DFT results

DFT (PBE) run on NbNiB in Pnma finished: atomic volume = 11.1 Å3/atom; vs experiment: NbNiB (Cmcm): volume = 11.41 Å³/atom (diffraction)
r2SCAN+rVV10 run on SbO2F in Pnma finished: bulk modulus B0 = 60 GPa
DFT (PBE) run on silver(I) tellurate (Ag2TeO4) in Fddd finished: atomic volume = 17.0 Å3/atom
r2SCAN meta-GGA run on Ni6GaGe2 in P-62m finished: E_f = -0.25 eV atom⁻¹